Calculated properties

| Crystal | System | Functional | Lattice constant a [Å] | Lattice constant b [Å] | Lattice constant c [Å] | Density [g/cm³] | Mean distance to the nearest neighbour [Å] | Shortest distance from O to its first shell of neighbours [Å] | experimental value |
|---|---|---|---|---|---|---|---|---|---|
| monoclinic Li2MnO3 | under uniaxial strain of +0.8% in the [010] direction | LDA | 4.824 | 8.422 | 4.897 | 4.134 | 1.917 | 1.875 | Li2MnO3 (C2/m): a = 4.937, b = 8.532, c = 5.03 Å (diffraction, on the paper's own axes); unstrained Li2MnO3 (monoclinic, C2/m): density = 3.9 g/cm³ |